With vdW-DF2, we obtain for FeCl$_2$ (R-3m) a net magnetic moment μ of 1.3 μB per atom. Measurements on it find a saturation moment per atom of 1.467 μB (single crystal, in a saturating field, 4.2 K, saturation magnetisation above the metamagnetic transition).
Calculations on HfMn$_6$Ge$_6$ (P6/mmm) with GGA-PBEsol yield a net magnetic moment μ of 0.9 μB per atom.
With DFT-LDA, we obtain for Fe2PtCo (Pmmm) a net magnetic moment μ of 1.3 μB per atom.
With GGA-PBEsol, we obtain for MgMnS$_2$ (Cm) (remark: not the ground state) a net magnetic moment μ of 1.2 μB per atom.
Calculations on FeCoMn (P3m1) with DFT-LDA yield a net magnetic moment μ of 0.0 μB per atom.
Calculations on Co$_2$AgCu$_2$ (R-3m) with PW91 yield a net magnetic moment μ of 0.7 μB per atom.
With r2SCAN meta-GGA, we obtain for ZrCr$_3$N$_4$ (Cmmm) a net magnetic moment μ of 1.1 μB per atom.
Calculations on VSe (P6$_3$mc) with PW91 yield a net magnetic moment μ of 1.5 μB per atom.
With DFT-LDA, we obtain for Mn$_3$Co$_3$Pt$_2$ (P4mm) (-1.2% uniaxial strain along [110]) (remark: not the ground state) a net magnetic moment μ of 2.0 μB per atom.
With DFT-LDA, we obtain for CuCrTe$_2$ (P-4m2) (+1% uniaxial strain along [100]) a net magnetic moment μ of 0.8 μB per atom.
With GGA-PBEsol, we obtain for Mn$_2$Te$_3$ (R-3c) (-1.6% biaxial strain in the (0001) plane) a net magnetic moment μ of 0.0 μB per atom.
With r2SCAN meta-GGA, we obtain for Ni$_2$AgCuPd$_2$ (Amm2) (remark: doubtful) a net magnetic moment μ of 0.3 μB per atom.
With r2SCAN meta-GGA, we obtain for hexagonal close-packed Ni a net magnetic moment μ of 0.7 μB per atom. In the lab, Ni (fcc, Fm-3m) shows a saturation moment per atom of 0.6 μB.
Calculations on MnRh2O4 (Fd-3m) (+2.25% shear strain between [001] and [110]) with GGA-PBE yield a net magnetic moment μ of 0.0 μB per atom.
Calculations on Mo4GaSe8 (F-43m) (+1.6% biaxial strain in the (001) plane) with LAK yield a net magnetic moment μ of 0.1 μB per atom.
Calculations on half-Heusler NiFeSb with AM05 (remark: not the ground state) yield a net magnetic moment μ of 1.1 μB per atom. Experimentally, it has a saturation moment per atom of 0.787 μB (C1_b half-Heusler).
With GGA-PBE, we obtain for MoGa4 (Immm) (on the lattice of CrGa4) a net magnetic moment μ of 0.1 μB per atom.
Calculations on PbMnSe$_2$ (I4$_1$/amd) (on the lattice of CaMnSe2) with r²SCAN+rVV10 yield a net magnetic moment μ of 0.0 μB per atom.
Calculations on Ba3Fe4As4 (Pmmm) with GGA-PBE yield a net magnetic moment μ of 1.0 μB per atom.
Calculations on V$_2$RuFe (P4/mmm) with GGA-PBE yield a net magnetic moment μ of 0.3 μB per atom.
With vdW-DF-C09, we obtain for FeCoPtNi (Pmm2) (+1.6% uniaxial strain along [010], other dimensions held) a net magnetic moment μ of 1.4 μB per atom. When unstrained Fe0.25Co0.25Ni0.25Pt0.25 (alloy, Fm-3m) is measured, the saturation moment per atom is 1.464 μB (magnetization isotherm at 50 K).
With revPBE, we obtain for LaFeIn$_2$ (Cmmm) a net magnetic moment μ of 0.6 μB per atom.
With DFT-LDA, we obtain for Fe5Co2Ni3 (P2/m) a net magnetic moment μ of 1.8 μB per atom.
Calculations on Mn$_2$CoPtNi$_4$ (Pmm2) with GGA-PBE yield a net magnetic moment μ of 1.1 μB per atom.
With PBE+U, we obtain for CdMnSeTe (R3m) (-1% uniaxial strain along [0001]) (remark: not the ground state) a net magnetic moment μ of 1.2 μB per atom.
With WC, we obtain for FeNbO$_4$ (Cmcm) a net magnetic moment μ of 0.8 μB per atom.
Calculations on Mn$_2$PdZn (P4/mmm) (on the lattice of Mn2AuZn) with revTPSS yield a net magnetic moment μ of 2.1 μB per atom.
With GGA-PBEsol, we obtain for MnFeNi$_2$ (Cmmm) (-1.2% biaxial strain in the (100) plane) a net magnetic moment μ of 0.0 μB per atom.
Calculations on VFe$_4$ZnO$_8$ (Imm2) with r2SCAN meta-GGA yield a net magnetic moment μ of 0.1 μB per atom.
Calculations on HfCo5NiGe6 (Cmm2) with WC (remark: doubtful: the result may owe much to the strain of another method's geometry) yield a net magnetic moment μ of 0.0 μB per atom.
With PW91, we obtain for MnFePd (P3m1) (remark: not the ground state) a net magnetic moment μ of 2.1 μB per atom.
Calculations on Ba$_2$Zr$_2$V$_3$O$_{12}$ (R-3) with GGA-PBEsol yield a net magnetic moment μ of 0.2 μB per atom.